First-principles data

## BaZrN2 (I-42d)
r2SCAN results
remark: without LO-TO splitting
highest-frequency Γ mode without LO–TO splitting: 785 cm-1

## YW2B6 (P6/mmm)
MACE-MPA-0 (machine-learned potential) results
remark: without LO-TO splitting
highest-frequency Γ mode without LO–TO splitting: 897 cm-1

## In2Al3N5 (R-3m), +2% strain applied along the [11-20] axis
r2SCAN results
remark: without LO-TO splitting
highest-frequency Γ mode without LO–TO splitting: 740 cm-1

## B5N2P2As (I-4m2), under an applied pressure of 7.5 GPa
GFN1-xTB (tight binding) results
remark: without LO-TO splitting
highest-frequency Γ mode without LO–TO splitting: 939 cm-1

## XeBr2 (I4/mmm)
HSE06+D3 results
remark: without LO-TO splitting
highest-frequency Γ mode without LO–TO splitting: 321 cm-1

## Rb2CaMgF6 (Fm-3m), at 4.5 GPa
SevenNet-0+D3(BJ) (machine-learned potential) results
remark: without LO-TO splitting
highest-frequency Γ mode without LO–TO splitting: 516 cm-1

## BaAlSnH (P3m1)
LDA results
remark: without LO-TO splitting
highest-frequency Γ mode without LO–TO splitting: 1280 cm-1

## MgLaAuGe2 (I-4m2)
PET-MAD-S 1.6 (machine-learned potential) results
remark: without LO-TO splitting
highest-frequency Γ mode without LO–TO splitting: 263 cm-1

## B20 RuSi, uniaxial [001] strain of +3%, laterally clamped
CHGNet 0.3.0 (machine-learned potential) results
remark: without LO-TO splitting
highest-frequency Γ mode without LO–TO splitting: 225 cm-1

## Bi2O2Se (I4/mmm), -1.5% (110) biaxial strain
PBEsol results
remark: without LO-TO splitting
highest-frequency Γ mode without LO–TO splitting: 457 cm-1

## CdSbP (C2)
PBEsol results
remark: without LO-TO splitting
highest-frequency Γ mode without LO–TO splitting: 417 cm-1

## Sr6S5Te (C2/m)
r2SCAN results
remark: without LO-TO splitting
highest-frequency Γ mode without LO–TO splitting: 245 cm-1

## Hf4AsGaN2 (P-6m2)
PBEsol results
remark: without LO-TO splitting
highest-frequency Γ mode without LO–TO splitting: 517 cm-1

## MgAl2O4 spinel, -1% strain applied along the [110] axis
r2SCAN results
remark: without LO-TO splitting
highest-frequency Γ mode without LO–TO splitting: 774 cm-1
lab value: unstrained MgAl2O4 (cubic spinel, Fd-3m): highest zone-centre phonon = 782 cm⁻¹ (single crystal, Raman spectroscopy)

## GeO2 (P-3m1)
rVV10 results
remark: without LO-TO splitting
highest-frequency Γ mode without LO–TO splitting: 566 cm-1
lab value: GeO2 (rutile, P42/mnm): highest zone-centre phonon = 870 cm⁻¹ (B2g Raman)

## Ge4S7O (P1)
MACE-MPA-0 (machine-learned potential) results
remark: without LO-TO splitting
highest-frequency Γ mode without LO–TO splitting: 683 cm-1

## Cs2Ac2SeS3 (Pm), +1.6% strain applied along the [100] axis
r2SCAN results
remark: without LO-TO splitting
highest-frequency Γ mode without LO–TO splitting: 230 cm-1

## Pd2AgZn (P4/mmm)
HSE06 results
remark: without LO-TO splitting
highest-frequency Γ mode without LO–TO splitting: 207 cm-1

## Ti2NiAl3 (R-3m)
PET-OMat-S (machine-learned potential) results
remark: without LO-TO splitting
highest-frequency Γ mode without LO–TO splitting: 521 cm-1

## NaReCl6 (R-3)
PBEsol results
remark: without LO-TO splitting
highest-frequency Γ mode without LO–TO splitting: 371 cm-1

## HfRe (Pm-3m)
SevenNet-0 (machine-learned potential) results
remark: without LO-TO splitting
highest-frequency Γ mode without LO–TO splitting: 108 cm-1

## PbCl4 (C2/c), at 4.5 GPa
HSE06+D3(BJ) results
remark: without LO-TO splitting
highest-frequency Γ mode without LO–TO splitting: 371 cm-1

## MoOBr2I2 (C2/m)
r2SCAN+rVV10 results
remark: without LO-TO splitting
highest-frequency Γ mode without LO–TO splitting: 431 cm-1

## Zr4CdGa (I422), uniaxial [110] strain of +2%, laterally clamped
PBEsol results
remark: without LO-TO splitting
highest-frequency Γ mode without LO–TO splitting: 258 cm-1

## TaS2 (R-3m)
r2SCAN+D3(BJ) results
remark: without LO-TO splitting
highest-frequency Γ mode without LO–TO splitting: 383 cm-1
lab value: TaS2 (2H, P63/mmc): highest zone-centre phonon = 400 cm⁻¹ (Raman spectroscopy)

## γ-CsPbI3 (Pnma), -0.5% (001) biaxial strain
HSE06 results
remark: without LO-TO splitting
highest-frequency Γ mode without LO–TO splitting: 115 cm-1

## CaNi3B (P4mm), cell parameters taken from CaPt3B
PBEsol results
remark: doubtful: a control may not isolate what it is meant to, or may not be quite as described; without LO-TO splitting
highest-frequency Γ mode without LO–TO splitting: 453 cm-1

## Hg3Zn2Te5 (I-4m2), +2.4% strain applied along the [001] axis
PBEsol results
remark: without LO-TO splitting
highest-frequency Γ mode without LO–TO splitting: 180 cm-1

## Li2PbS3 (Imm2)
PBEsol results
remark: without LO-TO splitting
highest-frequency Γ mode without LO–TO splitting: 401 cm-1

## LiVF6 (C2/m), +2.4% strain applied along the [001] axis
r2SCAN+D3(BJ) results
remark: without LO-TO splitting
highest-frequency Γ mode without LO–TO splitting: 691 cm-1

## Zn4SnSiO8 (F-43m)
PET-OMAD-S (machine-learned potential) results
remark: without LO-TO splitting
highest-frequency Γ mode without LO–TO splitting: 744 cm-1

## CdHg2ZnTe4 (P-4m2), (110) biaxial strain, ε_∥ = +2%, ε_⊥ = 0
r2SCAN results
remark: without LO-TO splitting
highest-frequency Γ mode without LO–TO splitting: 165 cm-1